HSE12s gives Sr3Ru2O7 [Ccce] a highest spin magnetic moment among all atomic sites of 1.363 Bohr magnetons. DFT (LDA) gives Si4C3Ge [Pmm2, orthorhombic] a N(E) within ~0.4 eV of E_F of 0.103 states/eV per atom. DFT-HSE06 predicts that Na2BSO4F3 [P-1, triclinic] has a theoretical widest gap in the density of states around E_F of 7.813 eV and a theoretical energy gap between occupied and unoccupied states of 7.813 eV. DFT-r2SCAN predicts that a (11-20)-oriented film of FePt2Au (around 8 angstroms thick, outermost gold swapped out for copper) has a N(E) within ~0.2 eV of E_F of 0.610 states/eV per atom, a spin polarization around the Fermi energy of -54.45 % and a highest spin magnetic moment among all atomic sites of 3.380 Bohr magnetons. DFT-PBEsol gives the (100) facet of BaZn2AlGe [I4mm, tetragonal] (slab thickness = 6.7 Å) a N(E) within ~0.2 eV of E_F of 0.424 states/eV per atom. PET-OMat-S (machine-learned potential) gives neutral antisite tantalum on the tin sublattice (Ta_Sn) in TaSn2Pt2Se10 [P-3m1, trigonal] (45-atom simulation cell, with respect to the elemental phases) (remark: doubtful: it includes the strain energy of another functional's geometry) an energy of formation of -1.20 eV. DFT-PBEsol gives the (100) facet of Mg2HgZn2Se5 [I-4m2, tetragonal] (slab thickness = 6.2 Å) an E_vac − E_VBM of 5.39 eV. TM gives Ru4BeSn7 [Imma] (far pair) (remark: doubtful: it includes the strain energy of another functional's geometry) a binding energy E_b of the defect pair (negative for attraction) of -0.092 eV. DFT-r2SCAN gives a lutetium-on-zirconium substitution (Lu_Zr) in rock-salt ZrN (site fraction 1/27) a ΔE_sub of -0.27 eV. DFT (LDA) predicts that the (100) facet of La3Si2C2 [I4/mmm, tetragonal] (slab thickness = 7.6 Å) (remark: doubtful: it includes the strain energy of another functional's geometry) has a surface formation energy of 1.26 J m-2. vdW-DF2 gives the (001) surface of SrMnZrN3 [P21/m] (14.6 Å film) a net magnetic moment μ of 0.24 μ_B/atom. DFT-r2SCAN predicts that Zr6C3O2 [C2/m, monoclinic] has a minimum interatomic distance of 2.240 Å. DFT-r2SCAN gives the (110) facet of Fr4HfTe4 [I-42m, tetragonal] (slab thickness = 16.4 Å) an E_vac − E_VBM of 4.03 eV. DFT-PBEsol predicts that the (010) facet of UTi2O6 [C2/m, monoclinic] (slab thickness = 5.6 Å) has a surface formation energy of 0.99 J m-2. OFR2 gives MoRu3Al2 [Cmmm] a volume of 13.7 A^3/atom. DFT-HSE06 gives the (11-20) facet of IrF3 [R-3c, rhombohedral] (slab thickness = 7.4 Å) a theoretical lowest direct band-gap energy E_dir of 2.010 eV. r2SCAN+SOC gives the (110) surface of BaYIn2 [P4/mmm] (11.0 Å film) a surface formation energy of 0.63 J m-2. DFT (LDA) predicts that the (110) facet of MnN [I4/m, tetragonal] (slab thickness = 10.5 Å) has a N(E) within ~0.2 eV of E_F of 0.757 states/eV per atom. N12 gives a neutral N vacancy (site 1 of 3) in In2GaN3 [P-4m2] (48-atom cell, from the pure elements) (remark: doubtful: it includes the strain energy of another functional's geometry) an energy of formation of 1.73 eV. PBEsol+D3 gives the (100) facet of Cs2SnCl3Br [I4mm, tetragonal] (slab thickness = 11.0 Å) a CBM depth below vacuum of 2.32 eV. MACE-MPA-0 (machine-learned potential) gives the (100) facet of K2TlPO4 [Imm2, orthorhombic] (slab thickness = 14.2 Å) a surface formation energy of 0.44 J m-2. SG4 gives Al substituting for As (site 2 of 2) in La6GeAs3S2 [P-1] (1 in 9) (remark: doubtful: it includes the strain energy of another functional's geometry) a ΔE_sub of 3.71 eV. HSE12s predicts that FeRh4AuGa2 [P4/mmm, tetragonal] (remark: doubtful: it relaxed to a cell whose proportions differ from the given one's by over 8%) has a volume of 14.0 A^3/atom. DFT-PBEsol gives the (110) facet of Na3BrI2 [I4/mmm, tetragonal] (slab thickness = 15.7 Å) an E_vac − E_VBM of 6.01 eV. TASK gives NbNi7 [P-6m2, hexagonal] (remark: doubtful: the average over energy may be far from the value at the Fermi level itself, and can even change the other way) a N(E) within ~0.4 eV of E_F of 1.312 states/eV per atom. r2SCAN+SOC gives the (010) facet of Ta4Pd [Fmmm, orthorhombic] (slab thickness = 4.5 Å) a N(E) within ~0.2 eV of E_F of 0.930 states/eV per atom. DFT-HSE06 gives a sulfur-on-nitrogen substitution (S_N) (site 3 of 6) in Hf2Zr2N3 [Cm, monoclinic] (site fraction 1/18) a ΔE_sub of 2.00 eV. DFT-PBEsol predicts that a cadmium-on-scandium substitution (Cd_Sc) in Li2ScMnS4 [P2/m, monoclinic] (site fraction 1/4) has a ΔE_sub of 4.27 eV. DFT-HSE06 predicts that the (110) surface of PtPdTe4 [C2/m] (4.0 Å film) has a work function φ of 4.58 eV. DFT-PBEsol predicts that the (010) facet of Y6SbTe3S2 [C2/m, monoclinic] (slab thickness = 6.2 Å) has a N(E) within ~0.2 eV of E_F of 0.569 states/eV per atom. MACE-MPA-0 (machine-learned potential) gives Ni2Si [Fm-3m, cubic] a volume of 12.6 A^3/atom. Experiment gives Ni2Si (P63/mmc) a volume of 10.51 Å³/atom (diffraction). r2SCAN+D3(BJ)-ATM predicts that a neutral iodine monovacancy (V_I) (site 1 of 2) in NbOBrI2 [C2, monoclinic] (30-atom simulation cell, with respect to the elemental phases) (remark: doubtful: it includes the strain energy of another functional's geometry) has an energy of formation of 1.72 eV.